DFT results

Measurements on CaZrO3 (Pnma) find a bulk modulus of 154 GPa (high-pressure diffraction). orthorhombic perovskite calcium zirconate was studied in PET-OMAD, Reuss's bound at 300 K, on a structure that the potential relaxed and DFT didn't, where its bulk modulus B_0 equals 147 GPa.

When Sr(NO3)2 (Pa-3) is measured, the bulk modulus is 33.7 GPa (at 293 K). Within r2SCAN0, strontium nitrate (Sr(NO3)2) (Pa-3) is found to have a bulk modulus B_0 of 37 GPa.

As measured, ZrW2O8 (P213) has a bulk modulus of 74.5 GPa (alpha, cubic, 300 K, resonant ultrasound). ZrW2O8 (P213) was studied in r2SCANh, where its bulk modulus B_0 equals 102 GPa.

Within PBE0, ErPdBi (F-43m) is found to have a bulk modulus B_0 of 90 GPa.

Experimentally, ZnGeP2 (I-42d) has a bulk modulus of 79 GPa (energy-dispersive x-ray diffraction in a diamond anvil cell). chalcopyrite zinc germanium phosphide (I-42d) was studied in PET-OMat, Reuss's bound at 300 K, on a structure that the potential relaxed and DFT didn't, where its bulk modulus B_0 equals 72 GPa.

Experiment gives KF (Fm-3m) a bulk modulus of 29.3 GPa (NaCl type, mean cation polyhedral modulus, equals crystal's by symmetry). potassium fluoride (KF) (Fm-3m) was studied in r2SCANh, where its bulk modulus B_0 equals 36 GPa.

Within vdW-DF2, half-Heusler LaPdBi is found to have a bulk modulus B_0 of 57 GPa.

Measurements on Cr2O3 (R-3c) find a bulk modulus of 232.5 GPa. corundum-type chromia was studied in optB88-vdW, where its bulk modulus B_0 equals 215 GPa.

Measurements on CoCO3 (R-3c) find a bulk modulus of 125 GPa (calcite structure, powder, 300 K, high-pressure energy-dispersive XRD). spherocobaltite (cobalt carbonate) was studied in r2SCAN+U, where its bulk modulus B_0 equals 134 GPa.

When BiB3O6 (C2) is measured, the bulk modulus is 38 GPa (high-pressure powder XRD). Within HSEsol, alpha-BiB3O6 (C2) is found to have a bulk modulus B_0 of 51 GPa.

Experimentally, LiN3 (C2/m) has a bulk modulus of 19.1 GPa (equation of state). Within PBE+D3, Reuss's bound, as under hydrostatic pressure, LiN3 (C2/m) is found to have a bulk modulus B_0 of 34 GPa.

In the lab, CuGaS2 (I-42d) shows a bulk modulus of 96 GPa. chalcopyrite CuGaS2 (I-42d) was studied in revTPSS, where its bulk modulus B_0 equals 81 GPa.

huntite-type YAB was studied in MS2, where its bulk modulus B_0 equals 203 GPa.

Experimentally, CuZn (Pm-3m) has a bulk modulus of 116.2 GPa (from measured elastic constants). Within vdW-DF2, β-brass (CuZn) is found to have a bulk modulus B_0 of 78 GPa.

In experiments on Mn3Al2Si3O12 (Ia-3d), the bulk modulus is 171.8 GPa (garnet, 298 K, adiabatic, Hill average from single-crystal constants, resonance). Within vdW-DF-cx, Mn3Al2Si3O12 (Ia-3d) is found to have a bulk modulus B_0 of 168 GPa.

When GaV4S8 (F-43m) is measured, the bulk modulus is 116.3 GPa (single crystal, 295 K, single-crystal synchrotron X-ray diffraction in a diamond anvil cell). Within PET-OMat, Reuss's bound at 300 K, on a structure that the potential relaxed and DFT didn't, GaV4S8 (F-43m) is found to have a bulk modulus B_0 of 61 GPa.